Simulation summary

Formula	Symmetry	System	Functional	Remark	Result	experimental value
BaInSnH	P3m1	Pb substituting for In, 1 in 9	DFT-HSE06	-	calculated largest eigenvalue gap in the neighborhood of the Fermi level 0.214 eV; calculated energy of the lowest unoccupied state relative to the highest occupied state 0.000 eV	-
Cd3Zn4S4Se3	R3m	neutral Se vacancy (site 1 of 3), 42-atom cell	DFT-HSE06	-	calculated largest eigenvalue gap in the neighborhood of the Fermi level 1.734 eV; calculated energy of the lowest unoccupied state relative to the highest occupied state 1.734 eV	-
SnGe2Te3	Cm	-	DFT-HSE06	-	calculated largest eigenvalue gap in the neighborhood of the Fermi level 0.640 eV; calculated energy of the lowest unoccupied state relative to the highest occupied state 0.640 eV	-
dicalcium stannate	No. 55	sodium replacing calcium, substituted fraction x = 1/8	r²SCAN+D3(BJ)	-	calculated largest eigenvalue gap in the neighborhood of the Fermi level 3.449 eV; calculated energy of the lowest unoccupied state relative to the highest occupied state 0.000 eV	undoped Ca2SnO4 (Pbam): band gap 5.05 eV
PGO	No. 143	-	DFT (LDA)	doubtful	calculated largest eigenvalue gap in the neighborhood of the Fermi level 2.050 eV; calculated energy of the lowest unoccupied state relative to the highest occupied state 2.050 eV	band gap 3.2 eV (single crystal, approximate)
Ba$_{4}$Au$_{2}$AsP	No. 10	neutral copper at an interstitial site, periodic cell with 32 atoms	DFT-HSE06	-	calculated largest eigenvalue gap in the neighborhood of the Fermi level 0.842 eV; calculated energy of the lowest unoccupied state relative to the highest occupied state 0.000 eV	-
Cs2ZrO3	Cmcm	Ti substituting for Zr, 1 in 6	HISS	-	calculated largest eigenvalue gap in the neighborhood of the Fermi level 6.070 eV; calculated energy of the lowest unoccupied state relative to the highest occupied state 6.070 eV	-
CsK$_{2}$CdF$_{5}$	No. 71	-	SG4	-	calculated largest eigenvalue gap in the neighborhood of the Fermi level 4.438 eV; calculated energy of the lowest unoccupied state relative to the highest occupied state 4.438 eV	-
La2HfZrO7	Imma	-	HSE03	-	calculated largest eigenvalue gap in the neighborhood of the Fermi level 5.465 eV; calculated energy of the lowest unoccupied state relative to the highest occupied state 5.465 eV	-
HfSnS$_{4}$	No. 12	-	r²SCAN+D3(BJ)-ATM	-	calculated largest eigenvalue gap in the neighborhood of the Fermi level 0.561 eV; calculated energy of the lowest unoccupied state relative to the highest occupied state 0.561 eV	-
Ga$_{7}$NP$_{2}$As$_{4}$	No. 1	-	DFT-r2SCAN	-	calculated largest eigenvalue gap in the neighborhood of the Fermi level 0.484 eV; calculated energy of the lowest unoccupied state relative to the highest occupied state 0.484 eV	-
InGa$_{5}$AlAs$_{7}$	No. 8	selenium replacing arsenic (site 7 of 7), substituted fraction x = 1/21	TM	-	calculated largest eigenvalue gap in the neighborhood of the Fermi level 0.645 eV; calculated energy of the lowest unoccupied state relative to the highest occupied state 0.000 eV	-
NiTcBr6	P-31m	-	DFT-HSE06	doubtful: the run may have ended in a false, metastable or unconverged electronic or spin state	calculated largest eigenvalue gap in the neighborhood of the Fermi level 1.591 eV; calculated energy of the lowest unoccupied state relative to the highest occupied state 1.591 eV; largest local magnetic moment (spin contribution) 1.556 Bohr magnetons	-
Co2B2O5	P-1	-	DFT-r2SCAN	doubtful: the cell isn't fully relaxed	calculated largest eigenvalue gap in the neighborhood of the Fermi level 1.369 eV; calculated energy of the lowest unoccupied state relative to the highest occupied state 1.369 eV	-
Ga$_{3}$P$_{2}$As	No. 146	-	GW (G₀W₀@r²SCAN)	-	calculated largest eigenvalue gap in the neighborhood of the Fermi level 1.963 eV; calculated energy of the lowest unoccupied state relative to the highest occupied state 1.963 eV	-
trimagnesium dinitride	No. 206	lead replacing magnesium, substituted fraction x = 1/24	DFT-HSE06	-	calculated largest eigenvalue gap in the neighborhood of the Fermi level 1.263 eV; calculated energy of the lowest unoccupied state relative to the highest occupied state 1.263 eV	undoped Mg3N2 (Ia-3): band gap 2.8 eV
BaCaGeS4	P21/m	Cl substituting for S (site 1 of 3), 1 in 16	DFT-HSE06	-	calculated largest eigenvalue gap in the neighborhood of the Fermi level 1.398 eV; calculated energy of the lowest unoccupied state relative to the highest occupied state 1.398 eV; net magnetic moment of the simulation cell (spin only) 1 Bohr magnetons; largest local magnetic moment (spin contribution) 0.222 Bohr magnetons	-
CsPS$_{3}$	No. 71	neutral cesium-site vacancy, periodic cell with 40 atoms	DFT-r2SCAN	-	calculated largest eigenvalue gap in the neighborhood of the Fermi level 2.249 eV; calculated energy of the lowest unoccupied state relative to the highest occupied state 0.000 eV	-
Cd3Hg3Se2Te4	P1	neutral H interstitial, 24-atom cell	DFT-HSE06	-	calculated largest eigenvalue gap in the neighborhood of the Fermi level 0.509 eV; calculated energy of the lowest unoccupied state relative to the highest occupied state 0.000 eV	-
FrTl$_{2}$F$_{7}$	No. 65	-	DD-r²SCANH	-	calculated largest eigenvalue gap in the neighborhood of the Fermi level 5.845 eV; calculated energy of the lowest unoccupied state relative to the highest occupied state 5.845 eV	-
Al$_{2}$SnWO$_{8}$	No. 8	-	DFT-HSE06	-	calculated largest eigenvalue gap in the neighborhood of the Fermi level 3.570 eV; calculated energy of the lowest unoccupied state relative to the highest occupied state 3.570 eV	-
Ge$_{3}$Se$_{2}$Te	No. 156	sulfur replacing selenium (site 2 of 2), substituted fraction x = 1/8	DFT-HSE06	-	calculated largest eigenvalue gap in the neighborhood of the Fermi level 0.693 eV; calculated energy of the lowest unoccupied state relative to the highest occupied state 0.693 eV	-
AgNCO	No. 148	neutral carbon-site vacancy, periodic cell with 24 atoms	DFT-HSE06	-	calculated largest eigenvalue gap in the neighborhood of the Fermi level 2.697 eV; calculated energy of the lowest unoccupied state relative to the highest occupied state 2.697 eV; net magnetic moment of the simulation cell (spin only) 2 Bohr magnetons; largest local magnetic moment (spin contribution) 0.510 Bohr magnetons	-
Ga$_{4}$P$_{3}$As	No. 121	zinc replacing gallium, 25% Zn-doped	DFT-r2SCAN	-	calculated largest eigenvalue gap in the neighborhood of the Fermi level 1.518 eV; calculated energy of the lowest unoccupied state relative to the highest occupied state 0.000 eV	GaP0.75As0.25 (alloy, F-43m): band gap 2.12 eV (300 K, indirect, single-crystal epitaxial film, optical measurement)